DFT-HSE06 predicts that Cd$_{2}$(CO$_{3}$)F$_{2}$ [Pbcn] has a volume per atom of 11.6 Å3/atom.
DFT-HSE06 predicts that SrCa(SO$_{4}$)$_{2}$ [P$\bar{1}$] has a volume per atom of 12.8 Å3/atom.
As measured, K3Na(SeO4)2 (C2/c) has a volume of 15.99 Å³/atom (diffraction). DFT-r2SCAN predicts that monoclinic K$_{3}$Na(SeO$_{4}$)$_{2}$ has a volume per atom of 15.8 Å3/atom.
r²SCAN+rVV10 predicts that HgGaS$_{2}$Cl [Pca2$_{1}$] has a volume per atom of 24.5 Å3/atom.
DFT-r2SCAN gives Hf$_{2}$ZrSi$_{2}$Se [Pmmn] a volume per atom of 18.2 Å3/atom.
DFT-r2SCAN predicts that NaPt$_{4}$CdSi$_{2}$ [I4/mmm] has a volume per atom of 16.8 Å3/atom.
DFT-r2SCAN predicts that NbPd2 [Immm] has a volume per atom of 15.6 Å3/atom.
DFT-r2SCAN gives UAl$_{4}$C$_{4}$ [I4/m] a volume per atom of 12.1 Å3/atom.